DFT results

1. C1 N1 Nb1 Zr1 (No. 99), -1.5% biaxial strain parallel to (001): PBE V/N 12 A^3/atom
2. ordered SnS0.5Se0.5 (No. 25): SevenNet-0 (machine-learned potential) V/N 27 A^3/atom
3. silver nitrate (AgNO3) (No. 167): SevenNet-l3i5 (machine-learned potential) V/N 14 A^3/atom [observed: AgNO3 (Pbca): volume 12.97 Å³/atom (diffraction)]
4. 3R-molybdenum diselenide, -3% biaxial strain parallel to (0001): GFN1-xTB (tight binding) (remark: doubtful: it relaxed to a cell whose proportions differ from the given one's by over 8%) V/N 19 A^3/atom
5. K2NiF4-type Sr2ZrO4, -0.5% strain applied along the [110] axis: SevenNet-l3i5 (machine-learned potential) V/N 16 A^3/atom
6. K3Mn2CoF9 (P-1): PBE+U V/N 15 A^3/atom
7. C1 N1 Nb1 Ru1 (No. 187): WC V/N 12 A^3/atom
8. Ga1 In2 Sb3 (No. 156), -3% strain applied along the [0001] axis: PBEsol V/N 32 A^3/atom
9. N8 Nb4 Ta3 Zr1 (No. 156), -1% biaxial strain parallel to (0001): PET-MAD-S 1.6 (machine-learned potential) V/N 11 A^3/atom
10. Ca1 Mn2 Sb2 (No. 164): SevenNet-l3i5 (machine-learned potential) V/N 26 A^3/atom
11. ordered Ge0.25Si0.75 (No. 160): PBEsol V/N 21 A^3/atom
12. ordered Sn0.25Ge0.625Si0.125 (No. 156): PBE V/N 26 A^3/atom
13. O5 V1 W1 (No. 107), pressure: 4.5 GPa: SevenNet-l3i5 (machine-learned potential) V/N 17 A^3/atom
14. 4H-SiC (P63mc), -0.5% uniaxial strain along [0001]: GFN1-xTB (tight binding) V/N 11 A^3/atom [observed: unstrained SiC (R3m): volume 10.33 Å³/atom (diffraction)]
15. Cu3 Ni3 Sn2 (No. 6), +1% strain applied along the [100] axis: PBEsol V/N 13 A^3/atom
16. beta-SnSe (Cmcm), -3% uniaxial strain along [100]: LDA V/N 25 A^3/atom [observed: unstrained SnSe (Fm-3m): volume 27.27 Å³/atom (diffraction)]
17. HAuO2 (Pnnm), at 10 GPa: r2SCAN V/N 9 A^3/atom
18. cuprite cuprous oxide, +3% strain applied along the [111] axis: rigid-ion Morse (force field) V/N 13 A^3/atom [observed: unstrained Cu2O (Pn-3m): volume 12.97 Å³/atom (diffraction)]
19. Lu3 Ni4 Sb4 Y1 (No. 215), pressure: 9 GPa: r2SCAN V/N 19 A^3/atom
20. TiSiC2 (P63mc): SCAN V/N 12 A^3/atom
21. orthorhombic GeS (Pnma), +2% uniaxial strain along [001]: rev-vdW-DF2 V/N 21 A^3/atom [observed: unstrained GeS (Pnma): volume 20.48 Å³/atom (diffraction)]
22. ordered Ge0.75Si0.25O2 (No. 12), -2.4% strain applied along the [001] axis: r2SCAN V/N 9 A^3/atom
23. ordered SnS0.8Se0.2 (No. 71), -2% biaxial strain parallel to (001): LDA V/N 23 A^3/atom
24. Ca1 Cu1 O4 Sn1 (No. 107), pressure: 3 GPa: PBEsol V/N 11 A^3/atom
25. Mn5 O8 (No. 12): PBEsol V/N 10 A^3/atom [observed: volume 10.42 Å³/atom (diffraction)]
26. Nb1 O6 Pb2 Zr1 (No. 123): PBEsol V/N 14 A^3/atom
27. CuLi2Sn (Fm-3m): PBE V/N 16 A^3/atom [observed: CuLi2Sn (F-43m): volume 15.49 Å³/atom (diffraction)]
28. As2 Co2 Ti1 Zr1 (No. 115): r²SCAN+rVV10 V/N 15 A^3/atom
29. ordered Mg0.75Zn0.25S (No. 221), -0.75% biaxial strain parallel to (001): PBE V/N 18 A^3/atom
30. Al3As2Sb (I-4m2), +1% biaxial strain in the (001) plane: PET-OMAD-S (machine-learned potential) V/N 25 A^3/atom
31. K2Zn6O7 (P42/mnm), -2.4% biaxial strain in the (001) plane: r2SCAN V/N 13 A^3/atom [observed: unstrained K2Zn6O7 (P42nm): volume 13.20 Å³/atom (diffraction)]
32. ordered In0.5Ga0.5N (No. 187): PET-OMAD-S (machine-learned potential) V/N 13 A^3/atom